{"compound": "Se₂Te", "space_group": "No. 5", "method": "BLYP+D3", "calculated band gap [eV]": 0.47}
{"compound": "La₂CuO₄", "space_group": "No. 64", "system": "-1.5% biaxial strain in the (001) plane", "method": "GGA-PBEsol", "V/N [Å^3/atom]": 13.2, "experimental value": "unstrained La2CuO4 (Cmce): volume = 13.63 Å³/atom (diffraction)"}
{"compound": "S₂I", "space_group": "No. 12", "method": "TASK", "calculated band gap [eV]": 1.20}
{"compound": "MnPd₃Ni₄", "space_group": "No. 139", "method": "GGA-PBEsol", "D(E) averaged from about 0.2 eV below to about 0.2 eV above E_F [states/eV per atom]": 1.271, "spin polarization P close to the Fermi level [%]": -37.59, "largest local magnetic moment (spin contribution) [μ_B]": 3.440, "magnetocrystalline anisotropy per atom (positive favours an easy axis over an easy plane) [meV atom⁻¹]": -0.043, "MCA energy density (+ easy axis, − easy plane) [MJ/m³]": -0.552, "local orbital moment on the most magnetic species [μ_B]": 0.012}
{"compound": "BaCu2Al", "space_group": "R-3m", "method": "GGA-PBEsol", "c13 [GPa]": 20.28, "c33 [GPa]": 82.90, "c44 [GPa]": 9.14, "isotropic Poisson ratio (VRH)": 0.314}
{"compound": "C₆H₆ClNO", "space_group": "No. 4", "method": "HSE06+D3(BJ)", "calculated band gap [eV]": 4.89}
{"compound": "Gd₂Mn₂O₇", "space_group": "No. 12", "method": "GGA-PBEsol", "calculated density [g/cm³]": 5.618, "mean nearest-neighbour (NN) spacing [angstrom]": 1.856, "lattice constant a [angstrom]": 7.148, "lattice parameter b [angstrom]": 9.030, "c-axis lattice parameter [angstrom]": 5.013, "lattice angle β of the conventional cell [°]": 101.5}
{"compound": "CoPt", "space_group": "No. 164", "method": "LDA", "total magnetic moment per atom [Bohr magnetons per atom]": 1.04, "experimental value": "CoPt (P4/mmm): net moment = 1.2 μB/atom"}
{"compound": "ordered Ba₀.₂₅Ca₀.₇₅S", "space_group": "No. 65", "system": "P2/m order", "method": "r²SCAN", "energy relative to the ordered Cmmm structure [meV atom⁻¹]": -0.005}
{"compound": "W₇Co₆", "space_group": "No. 166", "system": "+2.4% biaxial strain in the (10-10) plane", "method": "r²SCAN", "out-of-plane strain ε_⊥ for the (10-10) orientation [%]": -1.974}
{"compound": "MnFe₈Pd₃", "space_group": "No. 47", "method": "GGA-PBEsol", "ΔH_f [eV atom⁻¹]": 0.12}
{"compound": "CsCl-type FeAl", "system": "+1.5% shear strain between [001] and [110]", "method": "MN15-L", "D(E) averaged from about 0.2 eV below to about 0.2 eV above E_F [states/eV per atom]": 1.217, "avg. Fermi velocity v_F [10⁵ m/s]": 3.149, "spin polarization P close to the Fermi level [%]": -79.40, "largest local magnetic moment (spin contribution) [μ_B]": 2.418, "experimental value": "unstrained FeAl (Pm-3m): ordered moment = 0 μB (for Fe)"}
{"compound": "LiTaO3", "space_group": "Pm-3m", "method": "mBJ+SOC", "remark": "doubtful", "harmonic mean of the directional hole effective masses [m_0]": 1.832}
{"compound": "MgBeHg₄S₆", "space_group": "No. 8", "method": "r2SCANh", "calculated smallest valence-to-conduction band gap at the same k-point [eV]": 1.633}
{"compound": "Fe5Ni2", "space_group": "C2/m", "method": "LDA", "total magnetic moment per atom [Bohr magnetons per atom]": 1.94}
{"compound": "Sr2AsBr", "space_group": "R-3m", "method": "BEEF-vdW", "effective mass of electrons [m_0]": 0.25}